{"formula": "GeO2", "sg": "P6322, No. 182", "xc": "HSE06", "calculated min. direct gap [eV]": 5.366, "measured": "GeO2 (rutile, P42/mnm): band gap 4.68 eV (10 K, optical absorption)"}
{"formula": "GeTeF6", "sg": "R-3, No. 148", "xc": "HSE06", "calculated min. direct gap [eV]": 2.232}
{"formula": "InBN2", "sg": "R3m, No. 160", "xc": "GW (G0W0@PBEsol)", "calculated min. direct gap [eV]": 1.687}
{"formula": "Ca4SiGeO8", "sg": "Cmmm, No. 65", "xc": "vdW-DF2", "calculated min. direct gap [eV]": 3.987}
{"formula": "C3H6CrN2O6", "sg": "P21/m, No. 11", "case": "-2.25% (001) biaxial strain, out-of-plane dimension fixed", "xc": "HSE06", "calculated min. direct gap [eV]": 2.845}
{"formula": "Cd3Zn5S4Se4", "sg": "P3m1, No. 156", "xc": "LDA", "calculated min. direct gap [eV]": 0.533}
{"formula": "C10H8I2N2Pt", "sg": "C2/c, No. 15", "case": "at 1.5 GPa", "xc": "HSE06+D3", "calculated min. direct gap [eV]": 2.497}
{"formula": "ZnV2O6", "sg": "C2/m, No. 12", "case": "constrained to the CdV2O6 lattice", "xc": "GLLB-SC", "calculated min. direct gap [eV]": 3.794, "measured": "unstrained ZnV2O6 (C2/m): smallest direct gap 2.6 eV (powder, diffuse reflectance)"}
{"formula": "CaBi2ZrO6", "sg": "R3, No. 146", "case": "at 8 GPa", "xc": "GLLB-SC", "calculated min. direct gap [eV]": 5.405}
{"formula": "CSe2", "sg": "Pa-3, No. 205", "xc": "GW (G0W0@HSE06)", "calculated min. direct gap [eV]": 4.709}
{"formula": "ScKSnS4", "sg": "Imma, No. 74", "xc": "r2SCAN+D3(BJ)-ATM", "calculated min. direct gap [eV]": 0.633}
{"formula": "Bi2Te3", "sg": "C2, No. 5", "xc": "evGW0@r2SCAN", "calculated min. direct gap [eV]": 0.883, "measured": "Bi2Te3 (R-3m): smallest direct gap 0.18 eV"}
{"formula": "SiSe", "sg": "P63mc, No. 186", "xc": "LDA", "remark": "doubtful: the gap is so narrow that the bands may be crossed or inverted", "calculated min. direct gap [eV]": 0.919}
{"formula": "Cd2BiPO6", "sg": "Cmc21", "xc": "DD-RSH-CAM", "calculated min. direct gap [eV]": 4.927}
{"formula": "C4Cl6", "sg": "C2/m, No. 12", "case": "at 6 GPa", "xc": "DD-RSH-CAM", "calculated min. direct gap [eV]": 6.763}
{"formula": "Ca4Sb2S", "sg": "I-42d, No. 122", "case": "ε_biax = -0.5% in the (001) plane", "xc": "HSE12s", "calculated min. direct gap [eV]": 1.662}
{"formula": "SrMgSn2O6", "sg": "R3, No. 146", "xc": "HSE06", "calculated min. direct gap [eV]": 4.362, "hole conductivity effective mass (directional harmonic mean) [m₀]": 3.029}
{"formula": "InGa4PSb4", "sg": "I-4, No. 82", "case": "constrained to the InAl4PSb4 lattice", "xc": "GW (G0W0@HSE06)", "calculated min. direct gap [eV]": 1.046}
{"formula": "TiPt2Se6", "sg": "C2/m, No. 12", "case": "constrained to the SnPt2Se6 lattice", "xc": "LDA", "remark": "doubtful: the gap is so narrow that the bands may be crossed or inverted", "calculated min. direct gap [eV]": 0.328}
{"formula": "ScNi2TaO6", "sg": "R3, No. 146", "xc": "CAM-B3LYP", "calculated min. direct gap [eV]": 7.989, "GH [GPa]": 91.08, "Young's modulus (Voigt–Reuss–Hill average) [GPa]": 236.8, "elastic stiffness constant C11 [GPa]": 323.1, "elastic stiffness constant C12 [GPa]": 145.1, "elastic stiffness constant C13 [GPa]": 134.6}
{"formula": "Sr3SnTe4", "sg": "Pmm2, No. 25", "case": "+2% strain along [001], no Poisson relaxation", "xc": "r²SCAN", "calculated min. direct gap [eV]": 1.161}
{"formula": "Cd2Mg2SeTe3", "sg": "P3m1, No. 156", "xc": "HSE06", "calculated min. direct gap [eV]": 2.021}
{"formula": "Cu2ZnSiS2Se2", "sg": "Fmm2", "case": "at 8 GPa", "xc": "GLLB-SC", "calculated min. direct gap [eV]": 2.436}
{"formula": "SnGe3Se3Te", "sg": "Pm, No. 6", "xc": "r2SCAN+rVV10", "calculated min. direct gap [eV]": 0.801}